DFT results

Crystal; Symmetry; Theory; Result; lab value
Ba2 Cu1 I1 O2; Pmmn, orthorhombic; DFT-r2SCAN; E_form -2.13 eV per atom; -
Ir3 Li1; P6̄m2, hexagonal; DFT-PBE; cell volume per atom 14.2 Å3/atom; Ir3 Li1 (Imm2): volume = 13.57 Å³/atom (diffraction)